{"compound": "Ca₂SiS₄", "space_group": "Fddd", "system": "sodium substitutional on calcium (NaCa), 1 out of 8", "method": "DFT (PBEsol)", "remark": "doubtful", "net spin moment of the cell [μB]": 0.288, "largest spin moment on one atom [μB]": 0.041}
{"compound": "Sc5Si2Sb", "space_group": "Fmmm", "system": "Hf substituting for Sc (9-fold site), 1 in 20", "method": "HSE06 hybrid DFT", "density of states within about 0.4 eV of the Fermi level [states/eV per atom]": 0.820}
{"compound": "Ru₅Co", "space_group": "R32", "method": "HSE06 hybrid DFT", "calculated band gap [eV]": 0.00}
{"compound": "Sr8ZnAg", "space_group": "Cmmm", "method": "r2SCAN meta-GGA", "mean distance from Ag to its 8 nearest neighbours [Å]": 3.412}
{"compound": "CsYbS₂", "space_group": "P6₃/mmc", "system": "bromine substitutional on sulfur (BrS), 1 out of 16", "method": "HSE06 hybrid DFT", "substitution energy [eV]": -1.97}
{"compound": "Ti₂Nb₃N₅", "space_group": "C2/m", "method": "HSEsol", "density of states within about 0.2 eV of the Fermi level [states/eV per atom]": 0.345}
{"compound": "CuHg2BS4", "space_group": "I-4", "system": "(100) surface, 8.2 Å film", "method": "r2SCAN+rVV10", "surface energy [J/m²]": 0.87}
{"compound": "Zr₅Ge₃O", "space_group": "P3̄1m", "system": "hafnium substitutional on zirconium (HfZr) (8-fold site), 1 out of 30", "method": "PET-OMat-S (machine-learned potential)", "substitution energy [eV]": 0.26}
{"compound": "TiAl₃", "space_group": "I4/mmm", "system": "zinc substitutional on titanium (ZnTi) (site 2 of 2), 25% Zn doping", "method": "v2-sregTM", "density of states within about 0.4 eV of the Fermi level [states/eV per atom]": 0.463}
{"compound": "Ga₄N₃P(112̄0) surface", "space_group": "R3m", "system": "6.7 Å thick film", "method": "r2SCAN+SOC", "calculated smallest direct gap [eV]": 1.255}
{"compound": "CuAgZnZrSe₄", "space_group": "C2", "method": "r2SCAN meta-GGA", "onset of strong absorption (10 per μm) [eV]": 2.048, "reflectance at 589 nm [%]": 35.11, "refractive index at 589 nm": 3.814, "extinction coefficient at 589 nm": 0.581, "refractive index at 193 nm": 1.858, "extinction coefficient at 193 nm": 1.404}
{"compound": "Ag₃AsO₄", "space_group": "P4̄3n", "system": "titanium substitutional on arsenic (TiAs), 1 out of 4", "method": "MS-PBEl", "density of states within about 0.4 eV of the Fermi level [states/eV per atom]": 0.406}
{"compound": "Nb₂Au", "system": "slab model of the (100) surface, ≈8 Å thick, Nb → W substitution at the outermost Nb sites", "method": "DFT (PBEsol)", "work function [eV]": 4.39}
{"compound": "HfFeRhAl(110) surface", "space_group": "F4̄3m", "system": "6.5 Å thick film", "method": "DFT (PBEsol)", "surface energy [J/m²]": 2.41}
{"compound": "Mg2CuAl", "space_group": "P4mm", "system": "Ca substituting for Mg (next to 1 Al, 4 Cu and 8 Mg), 1 in 16", "method": "DFT (PBEsol)", "density of states within about 0.4 eV of the Fermi level [states/eV per atom]": 0.359}
{"compound": "NdCoAsO", "space_group": "P4/nmm", "method": "v2-sregTM", "density of states within about 0.2 eV of the Fermi level [states/eV per atom]": 1.458, "spin polarisation near the Fermi level [%]": 87.52, "largest spin moment on one atom [μB]": 2.862, "expt.": "ordered moment 1.39 μB (tetragonal ZrCuSiAs type, for Nd, 0.3 K, powder neutron diffraction)"}